Simulation summary

formula & space group & case & theory & remark & calculated band gap E_g [eV] & observed \\
\hline
PdZn5 & Amm2 & - & r²SCAN & - & 0.00 & - \\
VO2 & I4/m & (100)-oriented surface, thickness t = 10.0 Å & HSE & doubtful & 0.95 & bulk VO2 (monoclinic M1, P21/c): band gap 0.6 eV \\
NbSnTeS2Se & Cm & - & LDA & - & 0.00 & - \\
CaMnRuSi2 & I-4m2 & (100)-oriented surface, thickness t = 4.0 Å & HSE & - & 0.00 & - \\